First-principles data

PBEsol gives wurtzite CdS (P6₃mc, no. 186) (+1% uniaxial strain along [0001]) (remark: doubtful) a static dielectric constant of 9.7. Measurements on unstrained CdS (P63mc) find a static permittivity of 9.4.

MACE-MPA-0 (machine-learned potential) gives Hf2ZrNbN4 (Pmmm) a shear modulus (Hill average) of 108.9 GPa, a Young's modulus (Hill average) of 288.3 GPa, a Poisson's ratio (Hill average) of 0.324, a longitudinal speed of sound in a polycrystal of 6.270 km/s, a transverse speed of sound in a polycrystal of 3.203 km/s and an elastic Debye temperature of 470.9 K.

HSE06 gives ScLiK₂I₂Br₄ (I4/m, no. 87) (+1.5% biaxial strain in the (110) plane) a calculated smallest direct gap of 4.156 eV.

PET-OMat-S (machine-learned potential) gives ordered Ba₀.₅Ca₀.₅N₆ (Pm, no. 6) a volume of 15.3 Å³/atom.

r²SCAN+D3(BJ) predicts that VTaCSe2 (P3m1) has a lowest optical phonon at the zone centre (negative if imaginary) of 107.7 cm⁻¹.

r2SCAN predicts that WPd2 (Immm) has a longest distance from Pd to its first shell of neighbours of 2.777 Å.

PET-MAD-S 1.6 (machine-learned potential) predicts that Ca₄CsP₂As (P4/mmm, no. 123) has a lowest optical phonon at the zone centre (negative if imaginary) of 14.84 cm⁻¹.

PBEsol predicts that cubic Na₃Sb (Fm3̄m, no. 225) (-1% uniaxial strain along [001]) has a volume of 25.7 Å³/atom. As measured, unstrained Na3Sb (P63/mmc) has a volume of 29.48 Å³/atom (diffraction).

vdW-DF-cx predicts that Au₅Ge (P1̄, no. 2) has a density of states within about 0.4 eV of the Fermi level of 0.334 states/eV per atom.

rMS-RPBEl gives NbAuAl2 (P4/mmm) a formation energy of -0.50 eV/atom.

LDA gives Mg2ZnNi (P4/mmm) a formation energy of -0.11 eV/atom.

PBEsol gives HfLi₂Sr₂Se₅ (C2/m, no. 12) a mean electron effective mass of 0.39 m_e.

PBEsol+D3(BJ) gives Li₄Rb₂KCsTe₄ (I4mm, no. 107) (+1.5% biaxial strain in the (001) plane, other dimensions held) a calculated band gap of 2.12 eV.

PBEsol gives AgNa₂Cl₃ (Immm, no. 71) (-1% biaxial strain in the (001) plane) an energy relative to the unstrained cell of 0.682 meV/atom and a mean in-plane stress, positive in tension of -0.517 GPa.

PBEsol predicts that Si₃C₂ (Cm, no. 8) (-0.8% biaxial strain in the (001) plane) has a lowest optical phonon at the zone centre (negative if imaginary) of 151.6 cm⁻¹.

MS1 gives Sc4Bi3Te (Cmmm) a density of states within about 0.4 eV of the Fermi level of 0.367 states/eV per atom.

rVV10 predicts that ordered Zr₀.₅Ti₀.₅Te₂ (C2/m, no. 12) (at 1 GPa) has a lowest optical phonon at the zone centre (negative if imaginary) of 59.95 cm⁻¹.

optB86b-vdW predicts that Pt₂ZnSi₂ (C2/m, no. 12) has a density of states within about 0.4 eV of the Fermi level of 0.271 states/eV per atom.

r2SCAN predicts that rocksalt GaTe has a density of states within about 0.2 eV of the Fermi level of 0.400 states/eV per atom and a mean Fermi velocity of 11.29 10⁵ m/s.

HSE06 predicts that TaNi6Sn (P4/mmm) has an elastic constant C33 of 288.8 GPa, an elastic constant C44 of 108.5 GPa, a Poisson's ratio (Hill average) of 0.302, a longitudinal speed of sound in a polycrystal of 5.457 km/s, a transverse speed of sound in a polycrystal of 2.905 km/s and an elastic Debye temperature of 419.3 K.

PET-OMAD-S (machine-learned potential) predicts that In3Y2SbTe6 (Cm) has a bulk modulus of 28 GPa.

PBEsol predicts that Sn₂Zn₂P₃Sb (C2, no. 5) (remark: doubtful: the gap is so narrow that the bands may be inverted) has a mean electron effective mass of 0.04 m_e.

r2SCAN predicts that ordered In₀.₈Ga₀.₂Sb (Imm2, no. 44) (+2.4% biaxial strain in the (001) plane, other dimensions held) (remark: without LO-TO splitting) has a highest zone-center phonon frequency of 188 cm-1.

r2SCAN predicts that Ga₅RhZr₃ (P6̄2m, no. 189) has a formation energy of -0.75 eV/atom.